Simulation summary

Nb7Cu [R-3m] / r²SCAN / average volume per atom 17.4 Å³/atom
orthorhombic PbBiO2I [Cmcm] / GGA-PBE / average volume per atom 23.6 Å³/atom
orthorhombic YIn2N3 [Cmc21] / r²SCAN / average volume per atom 16.4 Å³/atom
LiRu2O4 [Fd-3m] / r²SCAN / average volume per atom 10.6 Å³/atom
CaRuO3 [Pnma] / GGA-PBE / average volume per atom 11.6 Å³/atom [experiment: volume = 11.29 Å³/atom (diffraction)]
UO2Cl2 [R-3] / r²SCAN+U / average volume per atom 27.3 Å³/atom [experiment: UO2Cl2 (Pnma): volume = 20.99 Å³/atom (diffraction)]
CsCoO2 [C2/c] / r²SCAN+U / average volume per atom 20.4 Å³/atom
cubic InIrF6 [Fm-3m] / r²SCAN / average volume per atom 16.8 Å³/atom
tetragonal Ta2VSn [P42/mmc] / r²SCAN / average volume per atom 17.8 Å³/atom
tetragonal ThNI [P4/nmm] / r²SCAN+D4 / average volume per atom 26.5 Å³/atom
rhombohedral NiIrZnAl [R-3m] / r²SCAN / average volume per atom 12.7 Å³/atom
tetragonal LaFeSi [P4/nmm] / GGA-PBE / average volume per atom 20.1 Å³/atom